[HSEsol] Fr₂AsOCl₄F [I4mm, #107], under uniaxial strain of -2.4% in the [001] direction, other dimensions fixed: calculated minimum direct band gap = 3.423 eV
[MGGAC] V2MoO8 [Cmm2], +1% uniaxial strain along [100]: calculated minimum direct band gap = 1.786 eV
[TASK] Si3GeSn2 [I-4m2], +1% biaxial strain in the (001) plane: calculated minimum direct band gap = 0.734 eV
[optPBE-vdW] wolframite-type InVO4 [P2/c], at 3 GPa: calculated minimum direct band gap = 1.601 eV
[DFT (r2SCAN)] tetragonal WO₃ [P4/ncc, #130]: calculated minimum direct band gap = 1.540 eV; vs expt.: WO3 (P21/c): smallest direct gap = 3.5 eV (direct optical gap, photoelectrochemical)
[vdW-DF2] ordered Cd₀.₄Zn₀.₆O [R3̄m, #166], in the Mg₂Zn₃O₅ lattice: calculated minimum direct band gap = 0.950 eV; vs expt.: Cd0.4Zn0.6O (alloy, wurtzite, P63mc): optical gap = 2.95 eV (direct, electrodeposited polycrystalline film, optical transmission)
[hybrid DFT (HSE06)] SrAg₂S₂ [P3̄m1, #164]: calculated minimum direct band gap = 1.932 eV
[SCAN+rVV10] Cd₂Zn₅O₇ [R3m, #160] (remark: doubtful: the gap is so narrow that the bands may be crossed or inverted): calculated minimum direct band gap = 0.035 eV
[hybrid DFT (HSE06)] AlSb₃Nb₄O₁₆ [P1, #1] (remark: doubtful: the cell isn't fully relaxed): calculated minimum direct band gap = 3.401 eV, reciprocal of the direction-averaged inverse hole effective mass = 3.419 m0
[revPBE0+SOC] wolframite-type ScTaO4 [P2/c]: calculated minimum direct band gap = 6.631 eV
[r2SCAN0] Al₂NP [R3m, #160], pressurized to 10 GPa (remark: doubtful): calculated minimum direct band gap = 1.285 eV
[vdW-DF2] KNCO [R3m, #160]: calculated minimum direct band gap = 4.164 eV
[hybrid DFT (HSE06)] K3Ag2AuCl6 [C2/m]: calculated minimum direct band gap = 4.896 eV
[hybrid DFT (HSE06)] Ag₂CaO₄ [I4₁/a, #88]: calculated minimum direct band gap = 2.606 eV
[hybrid DFT (HSE06)] ferroelectric LiNbO₃, pressurized to 3 GPa: calculated minimum direct band gap = 5.205 eV; vs expt.: LiNbO3 (R3c) at ambient pressure: smallest direct gap = 3.8 eV (single crystal, optical absorption)
[DFT (LDA)] Hf₂Ir₂BiSb [P4̄m2, #115]: calculated minimum direct band gap = 0.427 eV
[hybrid DFT (HSE06)] CdAgPO₄ [I4̄, #82]: calculated minimum direct band gap = 3.598 eV
[GW (G0W0@r2SCAN)] Li4CuAsBrCl [Imm2]: calculated minimum direct band gap = 2.143 eV
[hybrid DFT (HSE06)] Mg2Cd3Se3Te2 [R3m], -2.4% uniaxial strain along [0001]: calculated minimum direct band gap = 1.321 eV, energy relative to the unstrained structure = 3.124 meV atom⁻¹, uniaxial stress σ (positive in tension) = -1.342 GPa
[DFT (r2SCAN)] LiYS₂ [I4₁/amd, #141], biaxially strained by +1.6% in the (001) plane, cell otherwise fixed: calculated minimum direct band gap = 2.448 eV
[hybrid DFT (HSE06)] Sn2HfGeN4 [Cm]: calculated minimum direct band gap = 2.266 eV
[hybrid DFT (HSE06)] InGa₂N₃ [I4̄m2, #119], uniaxial strain ε = +3% along [001]: calculated minimum direct band gap = 1.696 eV
[HSEsol] NaAlHfO4 [I-4], on the lattice of NaAlVO4: calculated minimum direct band gap = 6.275 eV
[hybrid DFT (HSE06)] KTe [Pbam], -2.4% biaxial strain in the (001) plane: calculated minimum direct band gap = 1.737 eV
[HSEsol] 2H-WSe₂ [P6₃/mmc, #194], under uniaxial strain of +3% in the [112̄0] direction, other dimensions fixed: calculated minimum direct band gap = 1.718 eV; vs expt.: unstrained WSe2 (P63/mmc): smallest direct gap = 1.62 eV (300 K, piezoreflectance)
[DD-RSH-CAM] Hf2ZrS2Se4 [C2/m], -3% biaxial strain in the (001) plane: calculated minimum direct band gap = 1.212 eV
[hybrid DFT (HSE06)] KCdClBr₂ [P2₁/m, #11]: calculated minimum direct band gap = 4.361 eV
[hybrid DFT (HSE06)] Na₂CuAg₃Cl₆ [C2, #5], ε_biax = -1.2% in the (100) plane: calculated minimum direct band gap = 2.725 eV
[DFT (r2SCAN)] InGaAl₂Sb₄ [P4̄m2, #115]: calculated minimum direct band gap = 0.840 eV
[hybrid DFT (HSE06)] BeZn₄STe₄ [I4̄, #82]: calculated minimum direct band gap = 2.716 eV
[HISS] ordered AlAs₀.₆₂₅Sb₀.₃₇₅ [R3m, #160]: calculated minimum direct band gap = 1.652 eV
[hybrid DFT (HSE06)] ordered Mg₀.₅Zn₀.₅O [P3̄m1, #164], uniaxial strain ε = +0.5% along [0001]: calculated minimum direct band gap = 3.693 eV; vs expt.: Mg0.5Zn0.5O (alloy, P63mc): band gap = 4.5 eV (film)